cubic intermetallic Pt$_{7}$Ni [Fm$\bar{3}$m, No. 225], -1% uniaxial strain along [111]; mBEEF; near-Fermi-level density of states (DOS, window half-width ≈ 0.2 eV): 1.488 states/eV per atom; spin polarization near E$_{F}$: -27.83 %; maximum spin magnetic moment on a single atom: 1.156 μB
LaFeO3 [P4/mbm]; DFT (r2SCAN); volume per atom: 12.1 Å³/atom [experiment: LaFeO3 (Pnma): volume 12.14 Å³/atom (275 K, diffraction)]
tetragonal intermetallic Hf$_{2}$NbGa$_{2}$ [P4/mbm, No. 127]; HSEsol; volume per atom: 18.0 Å³/atom
orthorhombic intermetallic AuLi$_{2}$ [Immm, No. 71]; DFT-PBEsol; bulk modulus B$_{0}$: 51 GPa